First-principles data

Q: What does HSE06+D3(BJ) give for ordered Al0.25Ga0.75Se2 (space group P1)?
A: The volume per atom is 24.2 Å^3/atom.

Task: estimate the MACE-MPA-0 (machine-learned potential) result for ordered Ga0.25Al0.75P0.75As0.25 (space group Amm2).
Answer: volume per atom 21.4 Å^3/atom

Q: What does r2SCAN meta-GGA give for AlCoRhNi (space group Pmmm) (remark: doubtful)?
A: The volume per atom is 12.3 Å^3/atom.

Task: estimate the r²SCAN+rVV10 result for ordered Sn0.25Ge0.75Se0.25Te0.75 (space group Pm) (-0.5% (001) biaxial strain).
Answer: volume per atom 28.1 Å^3/atom

Q: What does AM05 give for ScHf3N4 (space group Pm-3m)?
A: The volume per atom is 11.3 Å^3/atom.

Task: estimate the DFT-LDA result for ordered TaAs0.5P1.5 (space group P1).
Answer: volume per atom 15.8 Å^3/atom

Q: What does DFT (PBEsol) give for delafossite YCuO2 (space group R-3m) (uniaxially strained by -2% along [11-20])?
A: The volume per atom is 14.9 Å^3/atom.

As measured, unstrained PtSn (P63/mmc) has a volume of 19.91 Å³/atom (diffraction).
Task: estimate the PET-OMAD-S (machine-learned potential) result for NiAs-type PtSn (space group P63/mmc) (+0.8% biaxial strain in the (11-20) plane).
Answer: volume per atom 20.1 Å^3/atom